Computed values

PBEsol gives BaSi2 in P6/mmm (ε_biax = -1% in the (11-20) plane) (remark: without LO-TO splitting) a highest phonon wavenumber at q = 0 (without LO–TO splitting) of 436 cm^-1. In the lab, BaSi2 (orthorhombic, Pnma) shows a highest zone-centre phonon of 486 cm⁻¹ (film, Raman microscopy).
LDA gives LiYPdPb in F-43m (remark: without LO-TO splitting) a highest phonon wavenumber at q = 0 (without LO–TO splitting) of 327 cm^-1.
LDA predicts that PbZnSSe in P63mc (at 2 GPa) (remark: without LO-TO splitting) has a highest phonon wavenumber at q = 0 (without LO–TO splitting) of 298 cm^-1.
rVV10 predicts that CIN in R3m (at p = 2 GPa) (remark: without LO-TO splitting) has a highest phonon wavenumber at q = 0 (without LO–TO splitting) of 2144 cm^-1. In experiments on CIN (R3m) at ambient pressure, the highest zone-centre phonon is 2172 cm⁻¹ (78 K, Raman).